Computed values

| Crystal | Symmetry | Case | Theory | Calculated band gap [eV] | experimental value |
|---|---|---|---|---|---|
| NiGe (nickel germanide) | Pmmn | (010)-oriented surface, film 6.7 angstroms in thickness | PBE | 0.00 | - |
| Sn3S2Se4 | Cm | isolated sheet, 1L | HSE06@PBE | 1.49 | - |
| SiGe3 | P-4m2 | - | HSE06 | 0.90 | - |
| CaBaZr2O6 | P4/mmm | - | r2SCANh | 4.63 | - |
| TlCl | Fm-3m | (001) surface, 9.8 Å film | PBE0@PBE | 4.51 | bulk TlCl (Pm-3m): band gap = 3.22 eV (indirect) |
| Ga2PAs | - | (100)-cut slab, thickness ≈ 8 Å, indexed as {11-20} in the underlying hexagonal cell | HSE06@PBE | 2.20 | - |
| Al2PAs | R3m | (11-20)-oriented surface, film 9.9 angstroms in thickness | HSE06 | 1.50 | - |
| Hf2CN | P4/mmm | (110)-oriented surface, film 9.2 angstroms in thickness | PBE | 0.00 | - |
| h-TiAl2 | - | (100)-oriented surface, film 5.9 angstroms in thickness | PBE | 0.00 | - |
| MgO | - | (10-10) film, about 12 Å thick, with Zn for the outermost Mg | PBEsol | 2.15 | - |
| Li3Cl2I | I4/mmm | - | HSE06 | 5.69 | - |
| wurtzite cadmium telluride | - | (10-10)-oriented surface, film 4.0 angstroms in thickness | HSE06@PBE | 2.36 | CdTe (wurtzite, P63mc): band gap = 1.53 eV (nanostructure, micro-photoluminescence) |